DFT results

1. o-hafnium dioxide (Pca21, no. 29), (100) facet, film 10.5 angstroms in thickness: PBE (remark: doubtful: the cells may differ in a second way, such as a distortion that only some of them made, so their differences needn't come from the stated change) calculated Eg^dir 4.092 eV; vs measured: bulk HfO2 (monoclinic, P21/c): smallest direct gap = 5.61 eV (powder, 300 K, diffuse reflectance)
2. α-magnesium dihydride (P42/mnm, no. 136): HSE06@PBE calculated Eg^dir 5.742 eV
3. monoclinic In6Te2Se3S (Cm, no. 8): r²SCAN+D3(BJ) calculated Eg^dir 0.835 eV
4. Cd2HgSTe2 (Imm2), (010) surface, 4.5 Å film: PBE0@PBE calculated Eg^dir 2.885 eV
5. Ga3AlP3As (R3m), (11-20) surface, 7.8 Å film: PBEsol calculated Eg^dir 1.497 eV
6. hexagonal Ca3SSe2 (P-6m2, no. 187), (11-20) facet, film 6.1 angstroms in thickness: HSE06@PBE calculated Eg^dir 2.884 eV
7. Cu2InAlO4 (P-3m1), (10-10) surface, 13.5 Å film: HSE06+D4 calculated Eg^dir 2.049 eV
8. karrooite (magnesium dititanate) (Cmcm, no. 63), (001) facet, film 5.0 angstroms in thickness: PBEsol calculated Eg^dir 3.097 eV; vs measured: bulk MgTi2O5 (pseudobrookite, Cmcm): band gap = 3.4 eV